Computed values

Task: estimate the DFT (LDA) result for hexagonal Sb<sub>2</sub>Te.
Answer: cell volume per atom 30.2 Å^3/atom

Task: estimate the MACE-MPA-0 (machine-learned potential) result for gallium aluminum arsenide (Ga<sub>4</sub>Al<sub>3</sub>As<sub>7</sub>) (Cm, monoclinic) (Cm order with 43% unlike pairs).
Answer: cell volume per atom 23.5 Å^3/atom

Task: estimate the MACE-MPA-0 (machine-learned potential) result for W<sub>6</sub>RhPt intermetallic (P4/mmm, tetragonal).
Answer: cell volume per atom 15.6 Å^3/atom

Task: estimate the DFT (LDA) result for cubic GeS (Fm-3m, cubic).
Answer: cell volume per atom 19.0 Å^3/atom
When GeS (Pnma) is measured, the volume is 20.54 Å³/atom (diffraction).

Q: What does DFT (PBEsol) give for AgSbO<sub>2</sub> (C2/m, monoclinic)?
A: The cell volume per atom is 16.7 Å^3/atom.

Q: What does PET-MAD-S 1.6+D3(BJ) (machine-learned potential) give for Cd6S3Se2Te (Cm) (+0.8% uniaxial strain along [010])?
A: The cell volume per atom is 27.6 Å^3/atom.

Task: estimate the r2SCAN+D3(BJ) result for the tantalum tungsten rhenium sulfide TaW2ReS8 (P2/m, #10).
Answer: cell volume per atom 18.2 Å^3/atom

Task: estimate the DFT (PBEsol) result for θ-Ni<sub>2</sub>Si.
Answer: cell volume per atom 10.6 Å^3/atom
When Ni2Si (P63/mmc) is measured, the volume is 10.51 Å³/atom (diffraction).

Q: What does MACE-MPA-0 (machine-learned potential) give for indium gallium aluminum oxide (InGa<sub>2</sub>AlO<sub>6</sub>) (Cm, monoclinic)?
A: The cell volume per atom is 11.6 Å^3/atom.

Task: estimate the PET-OMAD-S (machine-learned potential) result for zinc phosphide (Zn<sub>3</sub>P<sub>2</sub>) (Pn-3m, cubic) (at 8 GPa).
Answer: cell volume per atom 16.4 Å^3/atom
When Zn3P2 (P42/nmc) at ambient pressure is measured, the volume is 18.59 Å³/atom (diffraction).

Task: estimate the DFT (PBEsol) result for scandium aluminum oxide (ScAlO<sub>3</sub>) (R32, rhombohedral).
Answer: cell volume per atom 10.0 Å^3/atom
As measured, ScAlO3 (Pnma) has a volume of 9.30 Å³/atom (293 K, diffraction).

Task: estimate the DFT (PBE) result for ordered Cd<sub>0.25</sub>Zn<sub>0.75</sub>O (R3m, rhombohedral).
Answer: cell volume per atom 13.5 Å^3/atom

Q: What does PET-OMAD-S (machine-learned potential) give for GaAlSb2 (R3m) (-1.2% biaxial strain in the (0001) plane)?
A: The cell volume per atom is 28.3 Å^3/atom.

Q: What does PET-OMAD-S (machine-learned potential) give for PtPN3 (Amm2)?
A: The cell volume per atom is 16.0 Å^3/atom.

Q: What does DFT (r2SCAN) give for β-La?
A: The cell volume per atom is 37.2 Å^3/atom.
As measured, La (Fm-3m) has a volume of 37.03 Å³/atom (diffraction).

Task: estimate the Tersoff (force field) result for ordered Ge<sub>0.125</sub>Si<sub>0.875</sub> (Amm2, orthorhombic) (-0.5% uniaxial strain along [001]).
Answer: cell volume per atom 20.3 Å^3/atom